Simulation summary

| Compound | Space group | Case | observed | Method | Remark | Result |
|---|---|---|---|---|---|---|
| SnCd$_{3}$Se$_{4}$ | I4/mmm, #139 | - | - | PET-OMat-S (machine-learned potential) | - | lowest zone-center optical phonon frequency (negative if imaginary) 34.79 1/cm |
| Ba2Pb2As2O | I4/mmm | on the lattice of Ba2Ca2As2O | - | HSE06 | - | average DOS within approximately ±0.2 eV of the Fermi level 0.059 states/eV per atom |
| HfPd$_{4}$Ga$_{3}$ | R$\bar{3}$m, #166 | - | - | WC | - | E$_{form}$ -0.66 eV atom⁻¹ |
| LuCo$_{2}$In | Pmma, #51 | - | - | PET-OMat-S (machine-learned potential) | - | lowest zone-center optical phonon frequency (negative if imaginary) 68.45 1/cm |
| CuNiO$_{2}$ | I4$_{1}$22, #98 | +3% equibiaxial strain in (100), other strain components zero | - | LDA | - | average DOS within approximately ±0.2 eV of the Fermi level 0.731 states/eV per atom |
| C$_{6}$H$_{2}$Cl$_{2}$O$_{4}$ | P2$_{1}$/c, #14 | - | - | r2SCAN | - | m$_{h}$* (harmonic average over directions) 2.900 m_0 |
| C$_{9}$H$_{6}$CrO$_{3}$ | P2$_{1}$/m, #11 | at 1 gigapascals | - | HSE06+D3 | - | electron band mass 2.35 m_0 |
| InBi$_{4}$Se$_{7}$ | P$\bar{3}$m1, #164 | under biaxial strain of -2% in the (0001) plane | - | GFN1-xTB (tight binding) | - | volume per atom 25.1 Å³ per atom |
| Co2AgS4 | Fd-3m | at 7.5 GPa | - | HSE06 | - | computed electronic band gap 0.00 eV |
| Fe$_{3}$Ni$_{7}$ | C2/m, #12 | +4.5% equibiaxial strain in (001), other strain components zero | - | HSE06 | - | computed electronic band gap 0.00 eV |
| Mg$_{3}$VO$_{4}$ | Cmmm, #65 | - | - | r2SCAN | - | G$_{H}$ 129.3 GPa; E$_{VRH}$ 311.7 GPa; Voigt-Reuss-Hill Poisson ratio ν$_{VRH}$ 0.205; polycrystalline longitudinal elastic wave velocity v$_{l}$ 9.182 km s⁻¹; polycrystalline shear wave velocity 5.591 km s⁻¹; θ$_{D}$^el 870.5 K |
| Mn$_{3}$CdO$_{4}$ | Pmmm, #47 | - | - | MACE-MPA-0 (machine-learned potential) | not the ground state | volume per atom 12.2 Å³ per atom |
| Zn5In2S8 | I-4m2 | -0.8% uniaxial strain along [110] | - | r2SCAN | - | m$_{h}$* (harmonic average over directions) 0.614 m_0 |
| FeIr4 | C2/m | -3% biaxial strain in the (001) plane | - | LDA | - | net magnetization 0.00 Bohr magnetons per atom |
| Hf3Zr2Co2 | C2/m | - | - | SevenNet-0 (machine-learned potential) | - | lowest zone-center optical phonon frequency (negative if imaginary) 50.63 1/cm |
| CoPdSn$_{2}$ | P$\bar{3}$m1, #164 | - | - | PET-OMat-S (machine-learned potential) | - | bulk modulus 109 GPa |
| RuGa$_{2}$ | Fddd, #70 | under biaxial strain of +0.5% in the (001) plane | RuGa2 (orthorhombic TiSi2 type, Fddd): a = 8.19, c = 8.712 Å (ceramic, powder XRD, on the paper's own axes) | HSE06 | - | a 4.750 Å; cell parameter along the b axis 8.213 Å; unit cell dimension c 8.654 Å; ρ 9.464 g/cm³; average nearest-neighbor distance 2.553 Å; minimum first-shell distance around Ga 2.553 Å |
| Gd$_{2}$BiO$_{2}$ | I4/mmm, #139 | under biaxial strain of +1% in the (001) plane | - | CHGNet 0.3.0 (machine-learned potential) | - | energy relative to the unstrained structure 1.839 meV atom⁻¹; ⟨σ$_{∥}$⟩ (tension positive) 1.298 GPa |
| Ti$_{2}$Ir$_{2}$Co$_{2}$ZnAl | P$\bar{4}$m2, #115 | - | - | SevenNet-0 (machine-learned potential) | - | bulk modulus 197 GPa |
| Mg$_{2}$AlO$_{4}$ | I4/mmm, #139 | - | - | vdW-DF | - | average DOS within approximately ±0.2 eV of the Fermi level 0.592 states/eV per atom |
| NiLi$_{2}$CuO$_{4}$ | P2/m, #10 | - | - | PBEsol+SOC | - | average DOS within approximately ±0.2 eV of the Fermi level 0.452 states/eV per atom; maximum spin magnetic moment on a single atom 0.802 Bohr magnetons; maximum magnitude of the site-projected orbital moment 0.066 Bohr magnetons |
| CI$_{3}$F$_{3}$Si | C2/m, #12 | at 3 gigapascals | - | HSE06+D3 | - | computed electronic band gap 3.59 eV |
| InCrBF$_{6}$ | P1, #1 | parallel spins | - | PBEsol | - | volume per atom 16.3 Å³ per atom |
| Fe2CoNi | P-6m2 | - | - | r2SCAN | - | average DOS within approximately ±0.2 eV of the Fermi level 1.097 states/eV per atom; average Fermi velocity 2.606 10⁵ m/s; spin polarization near the Fermi level -76.16 %; maximum spin magnetic moment on a single atom 2.722 Bohr magnetons |
| SrAsH | R3m, #160 | under biaxial strain of +1.5% in the (0001) plane | - | r2SCAN-L | - | computed direct band gap 1.953 eV |
| HgCd3S3Te | P3m1 | on the lattice of HgMg3S3Te | - | MACE-MPA-0 (machine-learned potential) | - | bulk modulus 60 GPa |
| Pt2Sn3 | P21/m | - | Pt2Sn3 (P63/mmc): volume 21.08 Å³/atom (diffraction) | BEEF-vdW | - | volume per atom 24.1 Å³ per atom |
| Co$_{2}$Al$_{3}$ | I4/mmm, #139 | - | - | PET-OMat-S (machine-learned potential) | - | E$_{form}$ -0.49 eV atom⁻¹ |
| Na6CrS4 | P63mc | - | - | PBEsol+DMFT | - | computed electronic band gap 0.00 eV |
| Ti$_{3}$Nb$_{3}$Ge$_{4}$ | Amm2, #38 | under biaxial strain of -1% in the (001) plane | - | BEEF-vdW | - | average DOS within approximately ±0.2 eV of the Fermi level 0.418 states/eV per atom; energy relative to the unstrained structure 3.105 meV atom⁻¹; ⟨σ$_{∥}$⟩ (tension positive) -2.947 GPa |
| Au$_{4}$Ga$_{3}$Pb$_{3}$ | P3m1, #156 | - | - | PBEsol | - | E$_{form}$ -0.11 eV atom⁻¹ |
| WCuRu$_{3}$ | Cm, #8 | - | - | PBEsol | - | average DOS within approximately ±0.2 eV of the Fermi level 0.790 states/eV per atom |